DFT results

formula & space group & system & functional & remark & result & measured \\
\hline
Cs3BrI2 & I4/mmm, tetragonal & (001) biaxial strain, ε∥ = -2.25%, ε⊥ = 0 & PBEsol & - & strain energy per atom 5.473 meV per atom; average of the two in-plane principal stresses (tension taken as positive) -0.770 GPa & - \\
Ti2PbSnO6 & Pmm2 & - & SevenNet-l3i5 (machine-learned potential) & - & lowest Γ-point phonon frequency excluding acoustic modes (imaginary reported as negative) -109.2 1/cm & - \\
PbMnSe2 & I41/amd & - & LDA & - & net spin moment 0.0 μ_B/atom & - \\
Hg3S2Te & C2, monoclinic & C2 ordered phase, 27% dissimilar pairs & LDA & - & mean atomic volume 24 Å^3/atom & - \\
ZnMnF4 & P4/mmm, tetragonal & - & r²SCAN+rVV10 & - & net spin moment 0.8 μ_B/atom & - \\
pyrite-type NiS2 & Pa-3 & - & PBEsol & - & mean atomic volume 14 Å^3/atom & volume = 15.24 Å³/atom (135 K, diffraction) \\
Si2GeO6 & C222 & at 5 GPa & HSE06@PBE & - & calculated minimum vertical band gap 6.861 eV & - \\
PdPtSbPb & P3m1 & - & revTPSS & - & calculated energy band gap 0.0 eV & - \\
Ag2H2OSe & Pm, monoclinic & shear strain of +4.5% between the [010] and [100] directions & PBEsol & doubtful: the gap is so narrow that the bands may be crossed or inverted & calculated minimum vertical band gap 0.188 eV & - \\
RbPbI2Br & P4/mmm & at 4 GPa & PBEsol & - & relative change in volume ΔV/V0 -14.03 % & - \\
Zr3PtS8 & R-3m, rhombohedral & - & HSE06 & - & calculated energy band gap 1.3 eV & - \\
ordered Mg0.2Cd0.8Te & Imm2, orthorhombic & (010) biaxial strain, ε∥ = +3.6%, ε⊥ = 0 & PBE & doubtful & strain energy per atom 20.40 meV per atom & - \\
InAl2N3 & Cm & - & PBE & - & hole conductivity effective mass (directional harmonic mean) 0.578 m0 & - \\
Sb3V3N8 & Pm & - & PBE & - & electron effective mass 1.28 m0 & - \\
4H-silicon carbide & P63mc, hexagonal & +1.6% [1-100] uniaxial strain & Vashishta (force field) & - & strain energy per atom 2.676 meV per atom; longitudinal stress in uniaxial tension (+) or compression (−) 5.125 GPa & - \\
ordered PbZr0.5Ti0.5O3 & I4mm, tetragonal & - & r²SCAN & doubtful: it includes the strain energy of another functional's geometry & formation energy per atom -2.6 eV per atom & - \\